Computed values

CuAl₃ (space group No. 139) | r²SCAN | phonon-limited in-plane resistivity ρ_ab at room temperature: 4.229 uOhm cm | phonon-induced electrical resistivity in the c direction at room temperature: 4.887 uOhm cm | electron-phonon interaction constant lambda: 0.417 | mean free path l_e of conduction electrons at room temperature: 14.52 nm
TiN, at 7.5 GPa | PET-OMAD-S (machine-learned potential) | average volume per atom: 9.0 Å^3/atom [measured: TiN (Fm-3m) at ambient pressure: volume = 9.51 Å³/atom (diffraction)]
Ru₂TiAl (space group No. 123) | revPBE | electronic DOS in a window of about ±0.4 eV centered on the Fermi energy: 0.577 states/eV per atom
TiNbCN (space group R3m) | r²SCAN | average volume per atom: 10.4 Å^3/atom
hcp Zn (space group P63/mmc) | DFT-LDA (remark: doubtful) | average band velocity magnitude at E_F: 14.92 10⁵ m/s
diamond (C), +1% biaxial strain in the (001) plane | GGA-PBE | electron effective mass m*: 0.42 m0 [measured: unstrained C (diamond, Fd-3m): electron mass = 0.386 m_e (single crystal, conductivity, time-resolved cyclotron resonance)]
rhombohedral MoB₂, +1.5% biaxial strain in the (0001) plane, other dimensions held | GGA-PBE | electronic DOS in a window of about ±0.2 eV centered on the Fermi energy: 0.316 states/eV per atom
Ga₃AlAs₄ (space group No. 160) | GGA-PBEsol | electron effective mass m*: 0.04 m0
C49-TiSi₂ | DFT-LDA | ΔH_f: -0.68 eV per atom [measured: TiSi2 (orthorhombic, Fddd): formation enthalpy = -42.9 kcal/mol]
RbO₃Br (space group No. 160) | HSE06@PBE | calculated direct gap E_g,dir: 5.258 eV
Heusler HfPd₂Al | DFT-LDA | average volume per atom: 15.6 Å^3/atom
Cs₂AgInCl₆ double perovskite | GGA-PBEsol | calculated direct gap E_g,dir: 0.788 eV
RuNiSi₂ (space group No. 123) | GGA-PBEsol | bulk modulus: 237 GPa
BeAl2Rh3 (space group P-3m1) | GGA-PBEsol | longitudinal sound velocity v_l (polycrystalline): 6.702 km/s | aggregate shear-wave velocity V_S: 3.779 km/s | Θ_D (elastic): 542.3 K
CsCl-type RuSi, +1.5% uniaxial strain along [110], other dimensions held | PET-OMAD-S (machine-learned potential) (remark: without LO-TO splitting) | highest phonon wavenumber at q = 0 (without LO–TO splitting): 247 1/cm
antifluorite Li₂Se, -0.8% uniaxial strain along [001] | GGA-PBE (remark: doubtful) | electron effective mass m*: 0.38 m0
ScAu (space group R-3m) | PET-OMAD-S (machine-learned potential) | average volume per atom: 18.9 Å^3/atom [measured: ScAu (Pm-3m): volume = 19.14 Å³/atom (diffraction)]
cubic ZrC, +2.25% biaxial strain in the (001) plane | r²SCAN | phonon-limited in-plane resistivity ρ_ab at room temperature: 22.87 uOhm cm | phonon-induced electrical resistivity in the c direction at room temperature: 20.36 uOhm cm | electron-phonon interaction constant lambda: 0.225 | mean free path l_e of conduction electrons at room temperature: 17.32 nm [measured: unstrained ZrC (Fm-3m): resistivity = 42 μΩ cm (298 K)]
W₂PdB₂ (space group No. 71) | GGA-PBEsol | lowest zone-centre optic mode frequency (negative when imaginary): 123.5 1/cm | electron-phonon interaction constant lambda: 0.372 | mean free path l_e of conduction electrons at room temperature: 6.192 nm
B19 MoPt, +2.25% biaxial strain in the (010) plane, other dimensions held | MEAM (force field) | total energy per atom referenced to zero strain: 25.15 meV/atom | average in-plane stress (tensile positive): 11.16 GPa
ScAlN₂ (space group No. 160) | GGA-PBE | ΔH_f: -1.36 eV per atom
L10 PdAu (space group P4/mmm) | GGA-PBEsol (remark: doubtful) | electronic DOS in a window of about ±0.4 eV centered on the Fermi energy: 0.708 states/eV per atom
BaMg₂Sb₂ (space group No. 164) | PET-MAD-S 1.6 (machine-learned potential) | average lattice thermal conductivity at room temperature: 5.775 W m-1 K-1 | phonon thermal conductivity perpendicular to the c-axis at room temperature: 5.814 W m-1 K-1 | lattice thermal conductivity κ_L along c at room temperature: 5.699 W m-1 K-1 | directionally averaged lattice thermal conductivity at room temperature without isotope scattering: 5.864 W m-1 K-1
alpha-GeTe, -1% uniaxial strain along [1-100] | GGA-PBEsol | average volume per atom: 26.1 Å^3/atom [measured: unstrained GeTe (Fm-3m): volume = 27.16 Å³/atom (diffraction)]